First-principles data

- Li2O (space group Pnma), +1.5% uniaxial strain along [001]: HSE06 hybrid DFT unit-cell parameter a 5.030 Å, b-axis lattice constant 3.080 Å, length of lattice vector c 5.901 Å, D_calc 2.171 g/cm3, mean NN distance 1.948 Å, smallest first-neighbour distance of oxygen 1.948 Å [measured: unstrained Li2O (CaF2 type, Fm-3m): density = 2.013 g/cm³]
- cubic Ba3GeO5 (space group P-43m): HSE06 hybrid DFT unit-cell parameter a 5.560 Å, D_calc 5.456 g/cm3, mean NN distance 2.184 Å [measured: Ba3GeO5 (tetragonal): density = 5.79 g/cm³]
- monoclinic C10H5F5Fe (space group P21/m), P = 1 GPa: HSE06+D3 unit-cell parameter a 6.597 Å, b-axis lattice constant 9.948 Å, D_calc 2.153 g/cm3, mean NN distance 1.242 Å, smallest first-neighbour distance of hydrogen 1.076 Å, longest H–neighbour distance in the first coordination sphere 1.077 Å [measured: C10H5F5Fe (P21/m): a = 6.632, b = 10.479, c = 7.011 Å (single crystal, 100 K, single-crystal X-ray diffraction, on the paper's own axes)]
- Ti2Pt3Ni3 (space group Pmmm), -0.5% uniaxial strain along [010]: r2SCAN meta-GGA unit-cell parameter a 3.723 Å, b-axis lattice constant 3.777 Å, length of lattice vector c 7.575 Å, D_calc 13.36 g/cm3, mean NN distance 2.619 Å, smallest first-neighbour distance of platinum 2.605 Å
- tetragonal Al2CuPt2CoTi2 (space group P-4m2): DFT (PBEsol) (remark: not the ground state) unit-cell parameter a 4.283 Å, length of lattice vector c 6.077 Å, D_calc 9.866 g/cm3, mean NN distance 2.620 Å, smallest first-neighbour distance of platinum 2.614 Å, longest Pt–neighbour distance in the first coordination sphere 2.637 Å
- trigonal TiZr2S4Se2 (space group P3m1): HSE06+D3 unit-cell parameter a 3.618 Å, length of lattice vector c 18.14 Å, D_calc 4.170 g/cm3, mean NN distance 2.539 Å, smallest first-neighbour distance of selenium 2.664 Å, longest Se–neighbour distance in the first coordination sphere 2.664 Å
- rhombohedral Al2Au2C3 (space group R3m), P = 1.5 GPa: r2SCAN meta-GGA unit-cell parameter a 3.384 Å, D_calc 8.672 g/cm3, mean NN distance 1.999 Å, smallest first-neighbour distance of aluminum 1.960 Å, longest Al–neighbour distance in the first coordination sphere 2.113 Å, relative change in volume ΔV/V_0 -1.085 %
- ZrSi2 (space group Cmcm): r2SCAN meta-GGA unit-cell parameter a 3.688 Å, b-axis lattice constant 14.86 Å, length of lattice vector c 3.666 Å, D_calc 4.870 g/cm3, mean NN distance 2.571 Å [measured: a = 3.72, b = 14.76, c = 3.67 Å (diffraction, on the paper's own axes), density = 4.88 g/cm³ (orthorhombic, theoretical density)]
- monoclinic NbV2TiO8 (space group P2/m), P = 7.5 GPa: r2SCAN meta-GGA unit-cell parameter a 4.567 Å, b-axis lattice constant 2.960 Å, length of lattice vector c 9.126 Å, D_calc 4.989 g/cm3, mean NN distance 1.928 Å, smallest first-neighbour distance of oxygen 1.881 Å
- thortveitite (scandium disilicate), P = 5 GPa: HSE06 hybrid DFT unit-cell parameter a 6.455 Å, b-axis lattice constant 8.421 Å, length of lattice vector c 4.650 Å, D_calc 3.473 g/cm3, mean NN distance 1.698 Å, smallest first-neighbour distance of silicon 1.603 Å [measured: Sc2Si2O7 (C2/m): a = 6.503, b = 8.498, c = 4.682 Å (structure refinement, on the paper's own axes); Sc2Si2O7 (C2/m) at ambient pressure: density = 3.39 g/cm³]
- tetragonal GaAlIr2Fe2Hf2 (space group P-4m2): r2SCAN meta-GGA unit-cell parameter a 4.342 Å, length of lattice vector c 12.28 Å, D_calc 13.62 g/cm3, mean NN distance 2.654 Å
- Sr3CaSe4 (space group Pm-3m): DFT (PBEsol) unit-cell parameter a 6.132 Å, D_calc 4.456 g/cm3, mean NN distance 3.066 Å, smallest first-neighbour distance of strontium 3.066 Å, longest Sr–neighbour distance in the first coordination sphere 3.066 Å